## FeCrCl₃Br₃ in R3
r2SCAN+rVV10 results
remark: doubtful: it includes the strain energy of another functional's geometry
formation energy from the elements: -1.22 eV per atom

## NiRuSi₂ in P2₁, (001) in-plane biaxial strain of -1.2%
PET-OMat-S+D3(BJ) (machine-learned potential) results
atomic volume: 11.7 Å³ per atom

## Zr₃HfSe₈ in Pmm2
PBE results
formation energy from the elements: -1.07 eV per atom

## WSSe in P3̄m1, +2% uniaxial deformation along [112̄0]
PBE+D3(BJ) results
atomic volume: 18.9 Å³ per atom

## CoMgO₂ in R3̄m
HSE06 results
maximum atom-resolved spin moment: 2.625 μB

## rutile SnO₂ in P4₂/mnm, +3% equibiaxial strain in (001), other strain components zero
GW (G₀W₀@PBE) results
theoretical band gap: 1.79 eV
experiment: unstrained SnO2 (P42/mnm): band gap 3.6 eV (bulk)

## InCuB₂C₂ in P3̄m1
PBEsol results
formation energy from the elements: 0.32 eV per atom

## Fe₂AsCl, two-dimensional crystal, uniaxially strained by +1.6% along a shortest lattice vector
PBEsol results
average DOS within approximately ±0.2 eV of the Fermi level: 0.471 states/eV per atom
electron spin polarization in an energy window around EF: 38.67 %
maximum atom-resolved spin moment: 2.356 μB
ΔE vs. the undeformed cell: -0.324 meV per atom
uniaxial stress as force per unit width (positive for tension): -0.181 N/m

## MnCu3 in Pm-3m
PBE results
remark: not the ground state; without LO-TO splitting
highest optical phonon frequency at Γ: 234 cm-1

## SnMg₂S₄ in Pnma
LDA results
electron effective mass: 0.24 m_0

## Cd₄CsAs₃ in R3̄m
PBEsol results
atomic volume: 27.4 Å³ per atom
experiment: Cd4CsAs3 (P4/mmm): volume 27.29 Å³/atom (200 K, diffraction)

## NiRhMnGe in F4̄3m
PET-OMat-S (machine-learned potential) results
formation energy from the elements: -0.29 eV per atom

## Ru₂NbTa in P4mm, (110) in-plane biaxial strain of +1.5%
PBEsol results
average DOS within approximately ±0.4 eV of the Fermi level: 0.842 states/eV per atom
average in-plane stress (tensile positive): 4.679 GPa

## SiGe in P6̄m2
Tersoff (force field) results
remark: without LO-TO splitting
highest optical phonon frequency at Γ: 502 cm-1
experiment: Si0.5Ge0.5 (diamond-type random alloy, Fd-3m): highest zone-centre phonon 490 cm⁻¹ (film, 300 K, Raman scattering)

## PdCoSi in P6̄2m, ferromagnetic configuration
LDA results
remark: doubtful
formation energy from the elements: -0.58 eV per atom

## SnSeTe in P3m1
LDA results
average DOS within approximately ±0.2 eV of the Fermi level: 0.519 states/eV per atom
average Fermi velocity: 7.705 10⁵ m/s